Calculated properties

cubic PtTa (Pm-3m) | SCAN | volume 16 Å3/atom
tetragonal CuFeAg2P2O8 (P-4) | r2SCAN | volume 13 Å3/atom
tetragonal Al2Ag5 (I4/mmm), P = 2.5 GPa | PBEsol | volume 16 Å3/atom
tetragonal PdZn2Au (P4/mmm) | PET-MAD-S 1.6 (machine-learned potential) (remark: doubtful: it relaxed to a cell whose proportions differ from the given one's by over 8%) | volume 15 Å3/atom
trigonal Sn2PbSe3 (P-3m1) | HSEsol | volume 27 Å3/atom
Ni2AgCu5 (C2/m), +2% uniaxial strain along [001] | PET-OMat-S (machine-learned potential) | volume 12 Å3/atom
Sc4CPb2 (I4/mmm) | PBEsol | volume 21 Å3/atom
tetragonal BiOBr (P4/nmm) | rev-vdW-DF2 | volume 21 Å3/atom [experiment: volume = 20.64 Å³/atom (diffraction)]
Li2CoCrO4 (C2/m), +1% uniaxial strain along [001] | PBEsol | volume 8 Å3/atom
rhombohedral Ca4As2HBr (R-3m), R-3m atomic arrangement with 20% mixed pairs | r2SCAN | volume 26 Å3/atom
cubic AuAgTi6 (Pm-3) | EAM (force field) | volume 18 Å3/atom
chalcopyrite ZnSiP2 (I-42d), -0.8% biaxial strain in the (110) plane | PBEsol | volume 18 Å3/atom
triclinic tantalum(V) iodide (P-1), P = 6 GPa | PET-OMat-S+D3(BJ) (machine-learned potential) | volume 30 Å3/atom
CrAg5 (Cmmm), spins parallel | LDA | volume 16 Å3/atom
MgSn3 (P4/mmm) | PBEsol | volume 25 Å3/atom
tetragonal ordered W1.5Mo0.5CuAl5 (P4/mmm), -0.5% equibiaxial strain in (001) | PBEsol | volume 14 Å3/atom